DFT results

According to r²SCAN, InSbTe<sub>3</sub> (R3m) has a bulk modulus of 19 GPa.
According to r²SCAN, K<sub>2</sub>V<sub>4</sub>O<sub>13</sub>Se (P1) has a bulk modulus of 22 GPa.
According to GGA-PBEsol, ZnLaSi<sub>3</sub> (I4mm) has a bulk modulus of 88 GPa.
At the r²SCAN level, Ta<sub>2</sub>Zr<sub>3</sub>Hf<sub>2</sub>ZnO<sub>16</sub> (P-1) shows a bulk modulus of 205 GPa.
According to r²SCAN, wurtzite lithium bromide has a bulk modulus of 21 GPa. In the lab, LiBr (Fm-3m) shows a bulk modulus of 24.1 GPa (ultrasonic).
At the r²SCAN level, ErSiS (P3m1) shows a bulk modulus of 100 GPa.
According to r²SCAN, VTaN<sub>2</sub> (P-6m2) has a bulk modulus of 347 GPa.
At the r²SCAN level, Nb6InAl (Pm-3) shows a bulk modulus of 163 GPa.
According to r²SCAN, α-Ga<sub>4</sub>GeO<sub>8</sub> has a bulk modulus of 176 GPa.
At the r²SCAN+U level, CoPt2RhO5 (Imm2) shows a bulk modulus of 200 GPa.
According to r²SCAN, SiB2O5 (C2221) has a bulk modulus of 22 GPa.
According to r²SCAN+rVV10, Sn<sub>2</sub>PbPo<sub>2</sub>Te (I4/mmm) has a bulk modulus of 45 GPa.
At the r²SCAN+rVV10 level, Ga<sub>14</sub>Au<sub>8</sub>K (P-3m1) shows a bulk modulus of 68 GPa.
At the r²SCAN level, EuGe2-type barium disilicide shows a bulk modulus of 55 GPa. In the lab, BaSi2 (Pnma) shows a bulk modulus of 27.9 GPa.
According to r²SCAN, IrOs<sub>4</sub>Ru<sub>2</sub> (P6<sub>3</sub>/mmc) has a bulk modulus of 395 GPa.
According to r²SCAN, BePdO3 (R-3c) has a bulk modulus of 221 GPa.